Benchmark for Pr5C2Cl9 (P-1)

### Volume
| source | value | notes |
|---|---|---|
| r2SCAN+rVV10 | 23.78 Å³/atom | calculated |
| DFT-r2SCAN | 24.41 Å³/atom | calculated |
| measured | 23.61 Å³/atom | diffraction |